Computed values

- ordered MgSe0.4Te0.6 (space group R3m): DFT (r2SCAN) atomic volume 31 Å³/atom
- KLiNb2O6 (space group R3): AM05 (remark: doubtful) conduction-band effective mass 0.84 m₀
- tetragonal barium molybdate(VI), under biaxial strain of -0.75% in the (001) plane: PET-OMat-S (machine-learned potential) atomic volume 17 Å³/atom; vs observed: unstrained BaMoO4 (I41/a): volume = 16.67 Å³/atom (298 K, diffraction)
- Ru2Ge3 (space group P-4c2), +1.5% biaxial strain in the (001) plane: DFT (r2SCAN) cell length a 5.823 Å, cell length c 9.157 Å, theoretical density 8.986 g/cm3, nearest-neighbor distance averaged over all atoms 2.426 Å, shortest Ru–neighbor distance in the first coordination shell 2.401 Å, longest Ru–X distance (X = first-shell neighbor) 2.701 Å; vs observed: unstrained Ru2Ge3 (P-4c2): a = 5.67, c = 9.184 Å (diffraction); unstrained Ru2Ge3 (orthorhombic, Pbcn): density = 9.23 g/cm³
- Ba6SrCa2Zn3 (space group Cmm2), under biaxial strain of -1.5% in the (001) plane: hybrid DFT (HSE06) atomic volume 45 Å³/atom
- RhClBr2 (space group C2/m): SCAN+rVV10 ΔE_f -0.8 eV per atom
- CaPdGa2Pb (space group I4mm): optB88-vdW atomic volume 23 Å³/atom
- HfMo3Ga2C2 (space group P3m1): DFT (r2SCAN) atomic volume 14 Å³/atom
- Ca3Cd (space group Pm-3m): PBEsol+D3(BJ) atomic volume 30 Å³/atom
- ScHf3O2S2 (space group P3m1), at the lattice parameters of ScHf3C2S2: HSE12s theoretical band gap E_g 0.0 eV
- VRe2 (space group I4/mmm): DFT-LDA density of electronic states g(E) within roughly 0.2 eV on either side of the Fermi level 0.780 states/eV per atom, mean Fermi speed 5.722 10⁵ m/s
- ordered In0.5Ga0.5N (space group P-4m2), under biaxial strain of +2% in the (100) plane: DFT (r2SCAN) cell length c 4.894 Å, theoretical density 6.398 g/cm3, nearest-neighbor distance averaged over all atoms 2.035 Å, shortest In–neighbor distance in the first coordination shell 2.160 Å, longest In–X distance (X = first-shell neighbor) 2.170 Å, strain perpendicular to the (100) plane -1.223 %
- LaCuAlGa2 (space group Fmm2): optB88-vdW (remark: doubtful: it includes the strain energy of another functional's geometry) ΔH_mix relative to LaCuGa3 (I4mm) and LaCuAl3 (I4mm) 22.19 meV atom⁻¹
- Cs2YbCl4 (space group I4/mmm), under an applied pressure of 3 GPa: N12 (remark: without LO-TO splitting) highest optical phonon frequency at Γ 304 cm^-1
- Sr2HfS4 (space group Pbam), uniaxial [010] strain of -1%: DFT (PBEsol) E(ε) − E(0) 0.380 meV atom⁻¹, uniaxial tensile stress (negative in compression) -0.511 GPa
- Ba2Au2SnSbGe4 (space group Amm2): DFT (PBEsol) wavenumber of the lowest-lying optical phonon at the Brillouin zone centre (negative if imaginary) 51.56 cm^-1
- Ti2Ni3Al (space group P4/mmm): PET-OMat-S (machine-learned potential) wavenumber of the lowest-lying optical phonon at the Brillouin zone centre (negative if imaginary) 58.70 cm^-1
- Pt5NiSi3 (space group Amm2): hybrid DFT (HSE06) (remark: doubtful: it includes the strain energy of another functional's geometry) ΔE_f -0.8 eV per atom
- Ag4TiS4 (space group I-42m): DFT (PBEsol) bulk elastic modulus 57 GPa
- InGa4P2As3 (space group I-4m2): DFT (PBEsol) wavenumber of the lowest-lying optical phonon at the Brillouin zone centre (negative if imaginary) 57.62 cm^-1
- Ba2Ag5BiSe6 (space group C2/m): DFT (PBEsol) (remark: doubtful) average high-frequency dielectric constant 11.03, static refractive index n(0) averaged over directions 3.321
- BaPtCd3 (space group I4mm): hybrid DFT (HSE06) bulk elastic modulus 46 GPa
- Li2YSbTe3Se (space group Pm): DFT (r2SCAN) hole effective mass (harmonic mean over directions) 0.324 m₀, maximum phonon frequency at Γ (simulation cell) 277.9 cm^-1, ΔH_mix relative to Li2YSbTe4 (P2/m) and Li2YSbSe4 (P2/m) -8.929 meV atom⁻¹
- CuBiOTe (space group P4/nmm): PET-MAD-S 1.6 (machine-learned potential) atomic volume 20 Å³/atom